Y5Nb2O12 (C2/m), +1% biaxial strain in the (001) plane | MACE-MPA-0 (machine-learned potential) | average volume per atom: 13.9 Å3/atom
C4H10N2S4 (P21/c), +3% shear deformation between [010] and [001] | DD-RSH-CAM | calculated lowest direct bandgap: 2.814 eV
C6Cl4Se6Ru2 (C2/m), pressure: 2 GPa | r²SCAN+rVV10 | calculated energy band gap: 1.42 eV
cubic barium titanate, ε_biax = -1.6% in the (001) plane | DFT-HSE06 | calculated energy band gap: 3.17 eV; vs lab value: unstrained BaTiO3 (Pm-3m): band gap = 3.41 eV (thermal gap from high-temperature equilibrium conductivity (above 600 C), conductivity minimum vs PO2)
Cd2Sn2AsSb3 (C2), ε_biax = -2.25% in the (100) plane | DFT-r2SCAN | lattice parameter a: 14.45 Å | b-axis lattice constant: 6.340 Å | unit cell dimension c: 6.308 Å | theoretical density: 5.741 g/cm3 | mean nearest-neighbour (NN) spacing: 2.704 Å | minimum first-shell distance around As: 2.645 Å
In4AlN3Sb2 (Imm2) | MS0 | density of electronic states g(E) within roughly 0.2 eV on either side of the Fermi level: 0.173 states/eV per atom
Rh5Ni (P-3m1) | SevenNet-l3i5 (machine-learned potential) | average volume per atom: 13.8 Å3/atom
bcc gold | DFT-HSE06 | calculated energy band gap: 0.00 eV; vs lab value: Au (Fm-3m): band gap = 0 eV (a metal, no gap)
YPdSi (P63/mmc) | DFT-PBEsol | K0: 108 GPa
NaInHfF6 (P312), +1% biaxial strain in the (10-10) plane | DFT-r2SCAN | calculated lowest direct bandgap: 4.603 eV
perovskite thallium manganese fluoride, +1% [001] uniaxial strain | MACE-MPA-0 (machine-learned potential) | average volume per atom: 16.2 Å3/atom
Sn2SiGe5C2 (Cm) | DFT-r2SCAN | average volume per atom: 19.6 Å3/atom
MnRu2Li (R-3m), pressure: 6 GPa | DFT-PBEsol | calculated energy band gap: 0.00 eV
MgZn5Se2Te4 (P3m1), ε_biax = -2.4% in the (0001) plane | DFT-PBEsol | calculated energy band gap: 0.59 eV
GdSn (Pm-3m), using the LaSn cell parameters | DFT-PBEsol | mean nearest-neighbour (NN) spacing: 3.380 Å | avg. NN distance at the Gd site (8 neighbors): 3.380 Å
Cd4MgHgSe4Te2 (Pmm2), pressure: 4.5 GPa | DFT-HSE06 | calculated energy band gap: 1.32 eV
ThRhAs (P-43m) | TM | reflectance (589 nm): 52.64 % | real part of the complex refractive index at 589 nm: 3.260 | absorption index k at 589 nm: 3.064 | real part of the complex refractive index at 193 nm: 1.281 | absorption index k at 193 nm: 2.219
MgBe3Se4 (P-43m), ε_biax = +1.5% in the (001) plane | B1WC | average volume per atom: 19.2 Å3/atom
Cu4P3S4 (P-1) | DFT-r2SCAN | calculated energy band gap: 1.27 eV
HfCuSn (P63/mmc) | PET-OMat-S (machine-learned potential) | K0: 110 GPa
InB2N3 (P63/m), pressure: 3 GPa | vdW-DF2 | hole effective mass (harmonic mean over directions): 1.852 mₑ
InB4N2P3 (R3m) | DFT-r2SCAN | density of electronic states g(E) within roughly 0.2 eV on either side of the Fermi level: 0.113 states/eV per atom
LaIrPdSb2 (P4/nmm), using the LaCoPdSb2 cell parameters | DFT-r2SCAN | calculated energy band gap: 0.00 eV
In3Ga3P2As4 (P3m1), ε_biax = +1.6% in the (11-20) plane | DFT-r2SCAN | calculated lowest direct bandgap: 0.175 eV
Be2Si2NAs3 (C2) | DFT-HSE06 | avg. NN distance at the N site (4 neighbors): 1.796 Å
antiperovskite Ba3SnO (Pm-3m), -3% biaxial strain in the (001) plane | SCAN+rVV10 | average volume per atom: 30.7 Å3/atom; vs lab value: unstrained Ba3SnO (Pm-3m): volume = 32.34 Å³/atom (diffraction)
TaW2S4Se2 (P3m1), ε_biax = +2.25% in the (0001) plane | HSE06+D3(BJ) | density of electronic states g(E) within roughly 0.2 eV on either side of the Fermi level: 0.173 states/eV per atom
Hf3Co4Al (R-3m), using the Hf3Ru4Al cell parameters | rev-vdW-DF2 | density of electronic states g(E) within roughly 0.2 eV on either side of the Fermi level: 0.459 states/eV per atom | spin polarization near EF: 39.30 % | largest local spin magnetic moment μ_spin: 1.003 Bohr magnetons
Ca2N2S (C2/c) | SevenNet-0 (machine-learned potential) (remark: doubtful) | lowest ω_opt(Γ) (< 0 if imaginary): 82.21 1/cm
Fr3CuAg2Bi2 (C2/m) | DFT-HSE06 | formation energy per atom: -0.25 eV/atom
Ir4Zn5 (I4/mmm) | DFT-r2SCAN | theoretical density: 14.46 g/cm3 | mean nearest-neighbour (NN) spacing: 2.605 Å | lattice parameter a: 9.506 Å | unit cell dimension c: 2.784 Å | avg. NN distance at the Zn site (10 neighbors): 2.655 Å
Sn2Pt3S4Se6 (P3m1) | HSE06+D3(BJ) | density of electronic states g(E) within roughly 0.4 eV on either side of the Fermi level: 0.081 states/eV per atom